Simulation summary

compound  symmetry  system  theory  remark  highest zone-center phonon [cm-1]  experiment
GaAlP2  R3m  +3.6% equibiaxial strain in (0001), other strain components zero  GGA-PBEsol  without LO-TO splitting  404  -
K2AgSbCl6  Fm-3m  at 2 GPa  GGA-PBEsol  without LO-TO splitting  311  -
Ba2SrO3  P-3m1  at 4 GPa  GGA-PBE  without LO-TO splitting  415  -
WMo2  Fmmm  (001) plane strained biaxially by -0.75%  SevenNet-l3i5 (machine-learned potential)  without LO-TO splitting  221  -
Sc2GaAl2P5  Imm2  -  SevenNet-0 (machine-learned potential)  without LO-TO splitting  382  -
CdHgSSe  R3m  at 4 GPa  GGA-PBEsol  without LO-TO splitting  274  -
marcasite-type RuAs2  Pnnm  +2% biaxial strain in the (001) plane  SevenNet-l3i5+D3(BJ) (machine-learned potential)  without LO-TO splitting  287  -
spinel Y2CdS4  Fd-3m  +1.5% biaxial strain in the (001) plane  GGA-PBEsol  without LO-TO splitting  326  -
PbVO3  P4mm  -  MACE-MPA-0 (machine-learned potential)  without LO-TO splitting  888  highest zone-centre phonon = 876 cm⁻¹ (powder, unpolarized Raman)
ZnS  P6_222  -  PBE+D3  without LO-TO splitting  339  ZnS (F-43m): highest zone-centre phonon = 278 cm⁻¹ (at 16 K, by Raman scattering)
NiCuSn  P3m1  -  SevenNet-0 (machine-learned potential)  without LO-TO splitting  226  -
LaIrSi3  I4mm  -  GGA-PBEsol  without LO-TO splitting  385  -